Computed values

NaLuO2 (R-3m) was studied in r²SCAN, where its ρ equals 7.28 g/cm³ and its cohesive energy (E_coh) equals 5.81 eV/atom. VCoRh (I4mm) was studied in r²SCAN, where its magnetic moment equals 0.34 μB/atom. Mn3GeN (Cmcm) was studied in GGA-PBE, where its ρ equals 7.37 g/cm³, its energy relative to competing phases equals 28 meV atom⁻¹, its cohesive energy (E_coh) equals 4.38 eV/atom and its D(EF) equals 0.73 per eV per atom. Mn8Co3Pt5 (Pm-3m) was studied in r²SCAN, where its mean atomic volume equals 13.9 Å³ per atom. NaCl-type stannous sulfide was studied in GGA-PBE, where its magnetic moment equals 0.00 μB/atom. Within r²SCAN, BaYMn2O5 (P4/mmm) is found to have a formation energy from the elements of -2.82 eV/atom. thorium(IV) selenite (C2/c) was studied in G0W0 from r2SCAN (with r2SCAN's spin-orbit coupling added), where its smallest direct bandgap in single-shot GW (G₀W₀) with spin–orbit effects equals 6.94 eV and its computed difference between the direct and fundamental band gaps (G0W0+SOC) equals 0.07 eV. Within r2SCAN+rVV10, rubidium hexaiodotellurate(IV) (Fm-3m) is found to have a bulk modulus B of 15 GPa. PbV3O6(PO4) (Pna21) was studied in r2SCAN+U, where its mean atomic volume equals 14.8 Å³ per atom. Cu2HgS2 (Amm2) was studied in HSE, where its computed band gap equals 1.53 eV. Within r²SCAN, UTaN2 (Pnma) is found to have a modulus of elasticity in shear of 130 GPa and a modulus of elasticity of 332 GPa. Within rev-vdW-DF2, MoSBr (F-43m) is found to have a magnetic moment of 0.00 μB/atom. Mn2IrPt2Cu3 (P4/mmm) was studied in r²SCAN, where its maximum local moment m_max equals 3.78 Bohr magnetons, its saturation magnetisation μ_0M_s equals 0.00 T, its unsigned degree of spin polarisation at EF equals 0.0 % and its magnetic energy difference ΔE = E_other − EFM (lowest-energy other order) equals -165 meV per magnetic atom. BaCu2O2F2 (I41) was studied in r²SCAN, where its computed lowest direct bandgap equals 1.29 eV. Within r²SCAN, Y4Rh4Si7 (Cmcm) is found to have a formation energy from the elements of -1.03 eV/atom. Within PBEsol+DMFT at 600 K, CrB2O4 (P21/c) (double counting: following, kelvin: 600) is found to have a site-averaged persistent magnetic moment μ_Cr in DMFT of 3.9 Bohr magnetons. Within r2SCAN+rVV10, Cs2Cu2TiSe4 (P42/mcm) is found to have a mean atomic volume of 26.8 Å³ per atom. When Cs2Cu2TiSe4 (P42/mcm) is measured, the volume is 27.08 Å³/atom (153 K, diffraction). Within r²SCAN, A15 Mo3Ir is found to have a mean atomic volume of 15.3 Å³ per atom. Sb6O13 (Imm2) was studied in r2SCANh, where its formation energy from the elements equals -1.40 eV/atom. Experiment gives Sb6O13 (Fd-3m) a formation enthalpy of -2806.8 kJ/mol (298 K). anhydrous beryllium sulfate (I-43d) was studied in G0W0 with the Bethe-Salpeter equation (from r2SCAN), where its computed optical energy gap from BSE on top of G0W0 equals 9.27 eV, its lowest zero-momentum exciton energy EX (G0W0/BSE) equals 9.32 eV and its computed binding energy of the exciton associated with the optical gap equals 1.34 eV. SrEuCo4As4 (Cmmm) was studied in r²SCAN, where its mean atomic volume equals 17.6 Å³ per atom. KTeF7 (Cmcm) was studied in r²SCAN, where its formation energy from the elements equals -2.34 eV/atom. Within HSE, BaPbF6 (R-3m) is found to have a computed lowest direct bandgap of 5.34 eV. Li2Fe5S8 (I-4m2) was studied in r²SCAN, where its maximum local moment m_max equals 3.36 Bohr magnetons and its saturation magnetisation μ_0M_s equals 0.15 T. Mg2VO3 (C2/m) was studied in r2SCAN+U, where its maximum local moment m_max equals 2.19 Bohr magnetons, its saturation magnetisation μ_0M_s equals 0.00 T and its magnetic energy difference ΔE = E_other − EFM (lowest-energy other order) equals -202 meV per magnetic atom. Ba2Fe2O5 (Pbam) was studied in r2SCAN+U, where its mean atomic volume equals 14.4 Å³ per atom. Within r2SCAN+rVV10, EuCu2F8 (I422) is found to have a mean atomic volume of 13.2 Å³ per atom. ScZrTaB6 (P6mm) was studied in r²SCAN, where its magnetic moment equals 0.00 μB/atom. Within r²SCAN, Sc6Sn2B3 (I4/mmm) is found to have a computed band gap of 0.00 eV. Be2SeI2 (I-4m2) was studied in vdW-DF-cx, where its ρ equals 4.65 g/cm³. Fe2NiP (I-4) was studied in GGA-PBE, where its maximum local moment m_max equals 2.26 Bohr magnetons, its saturation magnetisation μ_0M_s equals 1.11 T, its unsigned degree of spin polarisation at EF equals 30 % and its magnetic energy difference ΔE = E_other − EFM (lowest-energy other order) equals 25 meV per magnetic atom. Within DD-RSH-CAM with spin-orbit coupling, BeTe (F-43m) is found to have a computed smallest vertical gap relative to the band gap Eg, both from DD-RSH-CAM of 1.78 eV.